Calculated properties

silicon carbide (space group P-6m2) was studied in PBEsol, where its calculated bandgap equals 0.38 eV. Measurements on SiC (3C) find a band gap of 2.3 eV (indirect; same value listed for 0 K and room temperature).
ordered AlP0.5As0.5 (space group R3m) was studied in PBE0@PBE, where its calculated bandgap equals 2.69 eV.
Within PBEsol, CaCd2P2 (space group P-3m1) ((0001) plane strained biaxially by -1%) is found to have a calculated bandgap of 0.89 eV. Experimentally, unstrained CaCd2P2 (P-3m1) has a band gap of 1.58 eV (powder, photoluminescence).
Within LAK, Ta3VC4 (space group C2/m) (at the lattice parameters of Ta3NbC4) is found to have a calculated bandgap of 0.00 eV.
Within rev-vdW-DF2, Rb2PbO3 (space group Cmc21) is found to have a calculated bandgap of 1.25 eV.
Ag2ZnSnS4 (space group I-42m) (+2.4% biaxial strain in the (100) plane, other dimensions held) was studied in PBEsol (remark: doubtful: the gap is so narrow that the bands may be crossed or inverted), where its calculated bandgap equals 0.07 eV.
GaAlN2 (space group Cm) (-2% biaxial strain in the (100) plane) was studied in PBE0@PBE, where its calculated bandgap equals 5.11 eV.
Within GLLB-SC, Ag2ZnGeS4 (space group I-4) is found to have a calculated bandgap of 2.04 eV. Experimentally, Ag2ZnGeS4 (phase not stated) has a band gap of 2.5 eV (powder).